Calculated properties

Measurements on Fe3Ge (Pm-3m) find an ordered moment of 2.2 μB (for Fe, magnetization and Mossbauer spectroscopy). At the HISS level, Fe3Ge (Pm-3m) shows a DOS within ~0.4 eV of EF of 0.265 states/eV per atom, a spin polarization around the Fermi energy of -11.94 % and a maximum spin magnetic moment on a single atom of 2.968 μB. According to HISS, As2CoCr (010) (Pmn2_1) (10.7-Å-thick slab) has a DOS within ~0.2 eV of EF of 0.192 states/eV per atom, a spin polarization around the Fermi energy of 34.86 % and a maximum spin magnetic moment on a single atom of 3.677 μB.